Calculated properties

| Compound | Symmetry | System | Functional | Remark | Result | measured |
|---|---|---|---|---|---|---|
| Cu5In2 | Cccm | on the lattice of Ag5In2 | DFT-r2SCAN | doubtful: a control may not isolate what it is meant to, or may not be quite as described | average nearest-neighbour interatomic distance 2.626 Å; avg. 1NN shell distance (Cu site) 2.880 Å | - |
| WZn6 | Fm-3m | - | PET-OMAD-S (machine-learned potential) | - | B0 109 GPa | - |
| SrAg2S2 | I41/amd | - | SevenNet-0 (machine-learned potential) | - | formation energy -0.9 eV per atom | - |
| In3Al2Sb3As2 | Cm | under biaxial strain of +1% in the (001) plane | DFT-r2SCAN | - | atomic volume 30 Å³/atom | - |
| CoPt7 | I4/mmm | - | DFT-PBEsol | - | a-axis length 3.872 Å; lattice parameter c 15.52 Å; ρ 20.33 g/cm3; average nearest-neighbour interatomic distance 2.701 Å; shortest Co–X distance (X in the first shell) 2.689 Å; distance from Co to its farthest first-shell neighbor 2.738 Å | - |
| Mo5Al2C3 | R-3m | - | DFT-PBEsol | - | formation energy -0.1 eV per atom | - |
| V2ReS6 | Cm | -1.5% uniaxial deformation along [010] | HSE06+D3(BJ) | - | theoretical band gap 0.0 eV | - |
| Co3GeTe4 | I-42m | - | DFT-HSE06 | doubtful | atomic volume 31 Å³/atom | - |
| VAu2 | Immm | - | DFT-r2SCAN | not the ground state; doubtful: it relaxed to a cell whose proportions differ from the given one's by over 8% | atomic volume 17 Å³/atom | VAu2 (Cmcm): volume = 15.93 Å³/atom (diffraction) |
| Nb2CoAl4 | Cm | no spin | DFT-r2SCAN | - | DOS within ~0.4 eV of EF 0.557 states/eV per atom; total energy with respect to the ferromagnetically initialised solution 239.1 meV per Co atom | - |
| BeCuGaTe3 | Cc | - | DFT-r2SCAN | - | atomic volume 26 Å³/atom | - |
| MnFe2Co3 | C2/m | - | MEAM (force field) | - | B0 196 GPa | - |
| Lu2Sc6SbAs7 | Imm2 | - | SevenNet-l3i5 (machine-learned potential) | - | lowest q = 0 optical phonon frequency ν_opt (minus sign if imaginary) 67.31 cm-1 | - |
| TaHfC2 | C2/m | - | LAK | - | theoretical band gap 0.0 eV | - |
| CsInBiH | P3m1 | - | sX-LDA | - | median energy of optical transitions 2.277 eV | - |
| double perovskite Sr2CaIrO6 | - | - | DFT-PBEsol | not the ground state | DOS within ~0.4 eV of EF 0.348 states/eV per atom; spin polarization P close to the Fermi level 25.33 % | - |